{"formula": "Zr2TiZn3", "sg": "P4/mmm", "case": "(101) surface, 9.2 Å film", "xc": "r2SCAN+SOC", "density of states within about 0.2 eV of the Fermi level [states/eV per atom]": 0.972}
{"formula": "LuSc5IrO12", "sg": "P1", "xc": "r2SCAN meta-GGA", "remark": "doubtful", "mean electron mass [electron masses]": 2.09}
{"formula": "ScTaGa", "sg": "P4/nmm", "xc": "LAK", "density of states within about 0.4 eV of the Fermi level [states/eV per atom]": 0.524}
{"formula": "Th3N4 (trithorium tetranitride)", "sg": "R-3m", "case": "neutral N self-interstitial (N_i), 28 atoms per supercell", "xc": "r2SCAN+rVV10", "calculated widest gap near the Fermi level [eV]": 1.605, "calculated gap between filled and empty levels [eV]": 0.000, "observed": "undoped Th3N4 (R-3m): band gap 1.7 eV"}
{"formula": "rhombohedral Y2Fe17N3", "sg": "R-3m", "case": "neutral missing Fe atom (v_Fe) (site 2 of 4), 44 atoms per supercell", "xc": "r2SCAN meta-GGA", "mean outward shift of the defect site's first shell of neighbours [Å]": -0.040, "largest shift of a host atom [Å]": 0.113}
{"formula": "PdNb2S4Se2", "sg": "C2/m", "case": "freestanding sheet, 2-layer slab", "xc": "DFT-LDA", "calculated band gap [eV]": 0.00}
{"formula": "Mg2SnZnO4", "sg": "Pm", "case": "Al atom occupying a Sn lattice site (Al_Sn), 1/4 substitution", "xc": "GGA-PBEsol", "calculated widest gap near the Fermi level [eV]": 1.753, "calculated gap between filled and empty levels [eV]": 0.000}
{"formula": "TiPt2S5Se", "sg": "P3m1", "case": "As substituting for Se, 1 in 4", "xc": "HSE06+D3(BJ)", "remark": "doubtful: it includes the strain energy of another functional's geometry", "substitution energy [eV]": 1.72}
{"formula": "LaNbO4", "sg": "I41/a", "case": "Zn substituting for Nb, 1 in 10", "xc": "r2SCAN meta-GGA", "net spin moment of the cell [μB]": 3, "largest spin moment on one atom [μB]": 0.541}
{"formula": "Ti3Ni3Ge2Si", "sg": "P-62m", "xc": "GGA-PBEsol", "bulk modulus [GPa]": 180}
{"formula": "TiAgIn", "case": "(11-20) thin film, around 9 Å in thickness", "xc": "HSE06 hybrid DFT", "work function [eV]": 4.51}
{"formula": "BeCu2SiTe4", "sg": "I-42m", "case": "Se atom occupying a Te lattice site (Se_Te), 1/16 substitution", "xc": "HSE06 hybrid DFT", "remark": "doubtful: it includes the strain energy of another functional's geometry", "substitution energy [eV]": -0.37}
{"formula": "Pd3Au2In2", "sg": "R-3m", "case": "neutral missing In atom (v_In), 28-atom supercell, elemental reference states", "xc": "DFT-LDA", "remark": "doubtful: it includes the strain energy of another functional's geometry", "defect formation energy [eV]": 2.81}
{"formula": "CuAuSn", "sg": "F-43m", "case": "neutral Sn on the Au site (Sn_Au), 24 atoms per supercell", "xc": "WC", "density of states within about 0.4 eV of the Fermi level [states/eV per atom]": 0.356}
{"formula": "V2SeS3H2", "sg": "Pm", "xc": "PBEsol+DMFT", "largest lasting moment of a d shell in the paramagnet [μB]": 0.000, "largest instantaneous moment of a d shell [μB]": 1.737}
{"formula": "Sb2TeSe4", "sg": "C2/m", "xc": "r2SCAN+D3(BJ)", "calculated band gap [eV]": 0.99}
{"formula": "BaSrSbI", "sg": "R3m", "case": "Sn substituting for Sb, 1 in 7", "xc": "HSE06 hybrid DFT", "lattice constant a [Å]": 5.001, "lattice constant c [Å]": 24.12, "mean distance from the doped site to its 6 nearest neighbours [Å]": 3.401, "change in volume per atom [%]": 0.642}
{"formula": "LaCoAs2", "sg": "P4/nmm", "case": "(100) surface, 11.7 Å film", "xc": "GGA-PBEsol", "surface energy [J/m²]": 1.07}
{"formula": "L21 ZrCu2In", "case": "(110) facet, 9.0 Å thick layer", "xc": "SG4", "work function [eV]": 4.38}
{"formula": "wurtzite-derived beryllium silicon nitride", "case": "(100) facet, 7.5 Å thick layer", "xc": "GGA-PBEsol", "calculated band gap [eV]": 2.43}
{"formula": "LaCu10In", "sg": "Pmmm", "case": "neutral missing Cu atom (v_Cu) (site 4 of 5), 24-atom supercell, elemental reference states", "xc": "optB88-vdW", "remark": "doubtful: it includes the strain energy of another functional's geometry", "defect formation energy [eV]": 0.26}
{"formula": "MoAl5", "sg": "P6322", "case": "Sn atom occupying an Al lattice site (Sn_Al) (site 2 of 3), 1/30 substitution", "xc": "HSE06 hybrid DFT", "remark": "doubtful: it includes the strain energy of another functional's geometry", "substitution energy [eV]": 1.19}
{"formula": "A15 triniobium aluminide", "case": "Lu atom occupying a Nb lattice site (Lu_Nb), x_Lu = 16.7%", "xc": "r2SCAN meta-GGA", "density of states within about 0.4 eV of the Fermi level [states/eV per atom]": 1.096}
{"formula": "Rb2Cu2STe", "sg": "Amm2", "xc": "SOGGA", "calculated widest gap near the Fermi level [eV]": 1.401, "calculated gap between filled and empty levels [eV]": 1.401}